{"formula": "In6P2AsSb3", "sg": "#156", "xc": "r2SCAN+rVV10", "volume [Å³/atom]": 30.4}
{"formula": "bismuth orthoniobate", "sg": "#15", "case": "(001)-plane biaxial strain: -1%", "xc": "HSE", "volume [Å³/atom]": 13.0, "expt.": "unstrained BiNbO4 (P-1): volume = 13.55 Å³/atom (diffraction)"}
{"formula": "Ag3Ga", "sg": "Pm-3m", "case": "+1.6% biaxial strain in the (111) plane", "xc": "vdW-DF3-opt1", "volume [Å³/atom]": 16.9}
{"formula": "cesium gold chloride (Cs2AuCl)", "sg": "#166", "xc": "SevenNet-0 (machine-learned potential)", "volume [Å³/atom]": 48.4}
{"formula": "Ge7Si", "sg": "#160", "xc": "LDA", "volume [Å³/atom]": 21.5}
{"formula": "Cu2ScAlS3Se", "sg": "#1", "xc": "r²SCAN", "volume [Å³/atom]": 20.3}
{"formula": "Ta3Nb4 intermetallic", "sg": "#139", "case": "(110)-plane biaxial strain: -0.75%", "xc": "r²SCAN", "volume [Å³/atom]": 17.9}
{"formula": "barium strontium cadmium arsenide (BaSrCdAs2)", "sg": "#36", "xc": "PET-OMAD-S (machine-learned potential)", "volume [Å³/atom]": 29.6}
{"formula": "BaSe3", "sg": "C2/m", "xc": "r²SCAN", "volume [Å³/atom]": 29.5, "expt.": "BaSe3 (P-421m): volume = 28.15 Å³/atom (diffraction)"}
{"formula": "HfTe", "sg": "I41md", "xc": "GGA-PBEsol", "volume [Å³/atom]": 22.7}
{"formula": "rubidium magnesium bismuth chloride (RbMgBiCl6)", "sg": "#149", "xc": "GGA-PBEsol", "volume [Å³/atom]": 31.8}
{"formula": "tin(IV) sulfide", "sg": "#58", "xc": "HISS", "volume [Å³/atom]": 26.3}
{"formula": "ruthenium germanide (Ru5Ge)", "sg": "#10", "xc": "HISS", "volume [Å³/atom]": 13.4}
{"formula": "GaAl3N4", "sg": "Amm2", "case": "-1.5% biaxial strain in the (001) plane", "xc": "r²SCAN", "volume [Å³/atom]": 10.5}
{"formula": "Si4CGe3", "sg": "Amm2", "xc": "r²SCAN", "volume [Å³/atom]": 18.4}
{"formula": "W2SiGe", "sg": "#10", "xc": "r²SCAN", "volume [Å³/atom]": 14.9}
{"formula": "InGa3PSbAs2", "sg": "Pmm2", "xc": "LDA", "volume [Å³/atom]": 24.1}
{"formula": "Ga4AsPSb2", "sg": "I-4", "case": "+0.5% uniaxial strain along [100]", "xc": "GGA-PBEsol", "volume [Å³/atom]": 24.7}
{"formula": "Ti2Mn2AlGa3 intermetallic", "sg": "#107", "xc": "r²SCAN", "remark": "doubtful", "volume [Å³/atom]": 14.8}
{"formula": "Ga4PAs3", "sg": "R3m", "xc": "PET-MAD-S 1.6 (machine-learned potential)", "volume [Å³/atom]": 22.1}
{"formula": "1T-titanium(IV) selenide", "case": "+1.2% uniaxial strain parallel to [1-100]", "xc": "LDA", "volume [Å³/atom]": 20.0, "expt.": "unstrained TiSe2 (P-3m1): volume = 21.80 Å³/atom (diffraction)"}
{"formula": "ScZrCoZn intermetallic", "sg": "#99", "xc": "HISS", "volume [Å³/atom]": 17.8}
{"formula": "Ca3Be2Cu2As4", "sg": "P-3m1", "xc": "GGA-PBEsol", "volume [Å³/atom]": 18.6}
{"formula": "KSrMg4", "sg": "F-43m", "xc": "WC", "volume [Å³/atom]": 31.5}
{"formula": "W2AlC", "sg": "P63/mmc", "xc": "LDA", "volume [Å³/atom]": 12.8}
{"formula": "niobium(II) sulfide", "sg": "#187", "case": "(10-10)-plane biaxial strain: -2%", "xc": "rev-vdW-DF2", "volume [Å³/atom]": 15.4, "expt.": "unstrained NbS (P-6m2): volume = 15.55 Å³/atom (diffraction)"}
{"formula": "2H delafossite AuAlO2", "xc": "LAK", "volume [Å³/atom]": 11.5}
{"formula": "TaPd2 intermetallic", "sg": "#71", "case": "(100)-plane biaxial strain: -0.75%", "xc": "GGA-PBEsol", "volume [Å³/atom]": 15.2, "expt.": "unstrained TaPd2 (Immm): volume = 15.36 Å³/atom (diffraction)"}
{"formula": "indium tin telluride (InSnTe)", "sg": "#166", "xc": "r2SCAN+rVV10", "volume [Å³/atom]": 35.8}
{"formula": "yttrium scandium vanadium oxide (YScV2O8)", "sg": "#82", "case": "(001)-plane biaxial strain: +0.75%", "xc": "PET-MAD-S 1.6 (machine-learned potential)", "volume [Å³/atom]": 11.2}
{"formula": "indium aluminum antimonide (InAl6Sb7)", "sg": "#160", "xc": "GGA-PBEsol", "volume [Å³/atom]": 29.9}
{"formula": "Zr4Al intermetallic", "sg": "#87", "xc": "r2SCAN+SOC", "volume [Å³/atom]": 21.7}